Simulation summary

Ge2ZrTiO6 (space group Amm2, #38)
functional: DFT-PBE
D_calc: 4.597 g/cc
mean nearest-neighbour distance: 1.911 angstrom
lattice constant a: 7.761 angstrom
length of lattice vector b: 5.731 angstrom
lattice parameter c: 6.178 angstrom
mean Ge-site bond distance (CN = 5): 2.325 angstrom

tetragonal calcium titanate perovskite, ε_biax = -1% in the (001) plane
functional: rigid-ion Morse (force field)
total energy per atom referenced to zero strain: 2.033 meV per atom
mean in-plane stress (negative in compression): -2.920 GPa

LuAlO3 (LuAP) (space group R-3c, #167)
functional: DFT-r2SCAN
D_calc: 8.411 g/cc
mean nearest-neighbour distance: 1.944 angstrom
lattice constant a: 5.225 angstrom
lattice parameter c: 12.52 angstrom
mean Lu-site bond distance (CN = 3): 2.178 angstrom
lab value: LuAlO3 (perovskite, Pnma): density = 8.34 g/cm³ (single crystal)

Ba2PbSn3O9 (space group P4/mmm), +1% uniaxial strain along [100]
functional: DFT-PBEsol
remark: doubtful
hole effective mass m_h* harmonically averaged over directions: 1.192 m_e

LuNbN2Br2, sheet, at the lattice parameters of ScNbN2Br2
functional: TPSS
remark: doubtful
electron affinity χ: 5.74 eV

IrNiGeSi (space group Pmc21, #26), uniaxial [010] strain of -1.5%, laterally clamped
functional: DFT-PBEsol
mean nearest-neighbour distance: 2.344 angstrom
minimum first-shell coordination distance d_min of Ge: 2.335 angstrom
longest Ge bond length in the first coordination shell: 2.756 angstrom

epsilon-silver vanadium oxide, [001] axis strained uniaxially by +3%
functional: DFT-PBE
volume: 12.7 Å3/atom
lab value: unstrained Ag2V4O11 (C2/m): volume = 12.13 Å³/atom (diffraction)

MoReS4 (space group P-3m1, #164), under an applied pressure of 2 GPa
functional: PBE+D3(BJ)
relative volume variation: -3.284 %

ordered W0.5Mo0.5O3 (space group Pmc21, #26)
functional: DFT-HSE06
calculated direct gap E_g,dir: 3.627 eV

In3SbSeTe5 (space group Cm, #8)
functional: DFT-PBE
electron effective mass m*: 0.31 m_e

GaAl2P3 (space group C222, #21), ε_biax = -1% in the (010) plane
functional: PET-MAD-S 1.6+D3(BJ) (machine-learned potential)
volume: 19.9 Å3/atom

Pb2SSe (space group R-3m), at 2 GPa
functional: PBE+SOC
volume: 27.2 Å3/atom

cubic strontium stannate (space group Pm-3m, #221), [111] axis strained uniaxially by -1%
functional: GW (G₀W₀@PBE)
calculated band-gap energy: 2.40 eV
lab value: SrSnO3 (Pnma): optical gap = 3.88 eV (298 K, direct allowed, undoped sample, UV-visible absorption)

InBN2 (space group R-3m, #166)
functional: DFT-PBEsol
D_calc: 7.221 g/cc
mean nearest-neighbour distance: 1.988 angstrom
lattice constant a: 2.871 angstrom
lattice parameter c: 14.85 angstrom
mean B-site bond distance (CN = 6): 1.890 angstrom

BiNiO3 (bismuth nickelate) (space group R3c, #161), in the ferromagnetic phase
functional: r2SCAN0
remark: doubtful
magnetic moment: 0.20 μB/atom

RuCoNiSi6 (space group I4mm, #107)
functional: BLYP
volume: 14.7 Å3/atom